Simulation summary

Al<sub>3</sub>GaSnAs<sub>2</sub>Se [No. 8]; HSE06; ΔH<sub>f</sub> -0.42 eV per atom
ytterbium ruthenium silicide YbRu<sub>2</sub>Si<sub>2</sub> [No. 139]; PBEsol; ΔH<sub>f</sub> -0.83 eV per atom
Ru-Cu compound Ru<sub>5</sub>Cu<sub>3</sub> [No. 38]; PBEsol; ΔH<sub>f</sub> 0.29 eV per atom
tantalum titanium germanide TaTiGe [No. 69]; r2SCAN+SOC; ΔH<sub>f</sub> -0.51 eV per atom
VWCN [No. 38]; SevenNet-0 (machine-learned potential); ΔH<sub>f</sub> -0.40 eV per atom
InGa2As2Sb [Cm]; MACE-MPA-0 (machine-learned potential); ΔH<sub>f</sub> -0.20 eV per atom
Ga4SeS3Te2 [Cm]; WC (remark: doubtful: it includes the strain energy of another functional's geometry); ΔH<sub>f</sub> -0.54 eV per atom
gallium aluminum oxide GaAlO<sub>3</sub> [No. 148]; LDA; ΔH<sub>f</sub> -2.84 eV per atom
Li<sub>6</sub>As<sub>2</sub>O<sub>6</sub>SeS [No. 146]; r²SCAN; ΔH<sub>f</sub> -1.31 eV per atom
francium copper chloride Fr<sub>2</sub>CuCl<sub>5</sub> [No. 123]; AM05; ΔH<sub>f</sub> -1.11 eV per atom
HfCrSi<sub>2</sub>C<sub>4</sub> [No. 156]; SevenNet-0 (machine-learned potential); ΔH<sub>f</sub> -0.09 eV per atom
Pt-Mg compound Pt<sub>3</sub>Mg [No. 65]; PBEsol; ΔH<sub>f</sub> -0.53 eV per atom [lab value: Pt3Mg (Pm-3m): formation enthalpy = -178 kJ/mol (powder, 298 K, solution calorimetry in tin)]